DFT results

orthorhombic tridymite (silica) (C222₁) (-2% uniaxial strain along [001]) was studied in HSE06@PBE, where its theoretical band gap Eg equals 7.40 eV. In experiments on unstrained SiO2 (phase not stated), the band gap is 9.0 eV (indirect).
WMoP₂I₂ (Pmc2₁) (-1.5% biaxial strain in the (010) plane) was studied in r²SCAN+D3(BJ), where its unit-cell parameter a equals 3.382 Å, its b-axis lattice constant equals 12.78 Å, its c-axis length equals 6.089 Å, its mass density equals 7.516 g/cm³, its mean nearest-neighbour distance equals 2.519 Å and its minimum first-shell coordination distance d_min of P equals 2.409 Å.
LiAsBr₄ (C2/m) was studied in PBE+D3(BJ), where its average distance from the Li site to its 6 nearest neighbors equals 2.692 Å.
Within r²SCAN+D3(BJ), Cu3Sn (P63/mmc) is found to have a N(E) within ~0.2 eV of EF of 0.243 states/eV per atom, a G_VRH of 51.68 GPa, a modulus of elasticity (Hill average) of 137.4 GPa, a total energy with respect to the Pmmn structure of -5.62 meV/atom, a Poisson's ratio (Voigt–Reuss–Hill average) of 0.330 and a longitudinal sound speed in the polycrystalline material of 4.661 km s⁻¹. Measurements on Cu3Sn (Pmmn) find a shear modulus of 41.69 GPa (293 K, from Young's modulus and Poisson's ratio measured in compression). Measurements on Cu3Sn (phase not stated) find a Young's modulus of 133 GPa (296 K) and a Poisson's ratio of 0.3 (296 K).
Within PBEsol, MoB₂ (molybdenum diboride) (P6₃/mmc) is found to have a heat of formation of -0.48 eV/atom. As measured, MoB2 (phase not stated) has a formation enthalpy of -23 kcal/mol, or -0.332 eV/atom (298 K).
Ni₂AgGe (Fm3̄m) was studied in MACE-MPA-0 (machine-learned potential), where its lowest ω_opt(Γ) (< 0 if imaginary) equals 139.3 cm⁻¹.
Within PBE, Hf₂Nb₂MoC₅ (R3̄m) is found to have an atomic volume of 11.6 Å3/atom.
LaIn₂Sn (P4/mmm) (+1.5% biaxial strain in the (110) plane) was studied in PBE, where its unit-cell parameter a equals 4.744 Å, its c-axis length equals 5.015 Å, its mass density equals 7.170 g/cm³, its mean nearest-neighbour distance equals 3.313 Å, its minimum first-shell coordination distance d_min of La equals 3.313 Å and its d_max from La to its first coordination shell equals 3.452 Å.
Within PBE+D3(BJ), rock-salt sodium hydride (+2.4% uniaxial strain along [001]) is found to have a static εr of 9.2.
Within PET-OMat-S (machine-learned potential), Pd₂GeSi (P2₁) is found to have a G_VRH of 21.81 GPa, a modulus of elasticity (Hill average) of 61.26 GPa, a Poisson's ratio (Voigt–Reuss–Hill average) of 0.404, a longitudinal sound speed in the polycrystalline material of 4.025 km s⁻¹, an aggregate shear-wave velocity VS of 1.612 km s⁻¹ and a θD from the mean sound velocity of 218.0 K.
Within PBE, GeSiN₂O (Cm) (-1% biaxial strain in the (001) plane) (remark: without LO-TO splitting) is found to have a top zone-centre optical mode of 961 cm⁻¹.
Ti₂Nb₃N₅ (R3̄m) was studied in MACE-MPA-0 (machine-learned potential), where its heat of formation equals -1.30 eV/atom.
H₂SeO₄ (P2₁2₁2₁) (-0.5% uniaxial strain along [010]) was studied in r²SCAN+D3(BJ), where its atomic volume equals 10.8 Å3/atom. In experiments on unstrained H2SeO4 (P212121), the volume is 11.54 Å³/atom (diffraction).
MgCoO₂ (Cm) (+1% biaxial strain in the (100) plane) was studied in PBE, where its atomic volume equals 12.0 Å3/atom.
Within rev-vdW-DF2, WMo₃O₁₂ (Pm) (+0.75% biaxial strain in the (001) plane) is found to have an average electron effective mass of 0.98 m_0.
Within PBEsol, Ga₅BiAl₂O₁₂ (R3) is found to have a unit-cell parameter a of 5.078 Å, a c-axis length of 27.22 Å, a mass density of 6.585 g/cm³ and a mean nearest-neighbour distance of 1.936 Å.